Computed values

With PET-OMat-S (machine-learned potential), we obtain for La3Sn [Pm-3m] a speed of sound (longitudinal, polycrystalline) of 3.204 km/s, a shear sound speed (polycrystalline) of 1.752 km/s and a θ_D from elastic constants of 183.2 K. With LDA, we obtain for monoclinic AlIn2O6Sc [Cm] (remark: doubtful) a harmonic mean of the directional hole effective masses of 3.177 m₀. Calculations on cubic perovskite AlO3Y [Pm-3m] with PBEsol yield a heat of formation of -3.34 eV atom⁻¹. Experiment gives AlO3Y (perovskite, Pnma) a formation enthalpy of -1813.4 kJ/mol (298 K). Calculations on trigonal C2SiTi [P3m1] (ordering with P3m1 symmetry, 25% of pairs unlike) with PBEsol yield a mean atomic volume of 11.6 Å³ per atom. With MACE-MPA-0 (machine-learned potential), we obtain for BaPbO2S [P4/mmm] (remark: without LO-TO splitting) a maximum zone-center phonon frequency (no LO-TO splitting) of 358 cm-1. Calculations on orthorhombic LaTe6Y [Amm2] with PBEsol (remark: doubtful: it includes the strain energy of another functional's geometry) yield a heat of formation of -1.02 eV atom⁻¹. With r2SCAN, we obtain for tetragonal Au2Ge2Th [P4/nmm] a mean atomic volume of 20.6 Å³ per atom. With LDA, we obtain for rhombohedral BeBi2Ge [R3m] a mean atomic volume of 26.7 Å³ per atom. Calculations on CrN [I4/mmm] (+2.4% biaxial strain in the (100) plane, other dimensions held) with PBEsol (remark: doubtful) yield a D(E) averaged from about 0.4 eV below to about 0.4 eV above E_F of 0.615 states/eV per atom. With PBE, we obtain for La2AgAl [P4/mmm] (at 6 GPa) (remark: doubtful: the average over energy may be far from the value at the Fermi level itself, and can even change the other way) a D(E) averaged from about 0.2 eV below to about 0.2 eV above E_F of 0.839 states/eV per atom. Calculations on tetragonal Cu2Mg3P2S [P4/mmm] with PBEsol yield a heat of formation of -0.59 eV atom⁻¹. Calculations on Ga2Al2N3As [P3m1] (+1.2% shear strain between [0001] and [1-100]) with SevenNet-0 (machine-learned potential) yield an E(ε) − E(0) of 0.208 meV per atom and a stress in shear of 0.412 GPa. Calculations on trilayer nickelate La4Ni3O8 ((100) plane strained biaxially by +2%) with MACE-MPA-0 (machine-learned potential) yield a mean atomic volume of 14.8 Å³ per atom. Experiment gives unstrained La4Ni3O8 (I4/mmm) a volume of 13.72 Å³/atom (diffraction). Calculations on rock-salt LaTe with r2SCAN yield a D(E) averaged from about 0.2 eV below to about 0.2 eV above E_F of 0.676 states/eV per atom and an average Fermi velocity of 6.690 10⁵ m/s. Calculations on tetragonal CuIr [P4/mmm] with PET-OMat-S (machine-learned potential) yield a lowest zone-centre optic mode frequency (negative when imaginary) of 160.5 cm-1. Calculations on GaSb (at the lattice parameters of AlSb) with PBE yield an average distance from each atom to its closest neighbor of 2.693 Å and an average of the 4 shortest interatomic distances from the Ga site of 2.693 Å.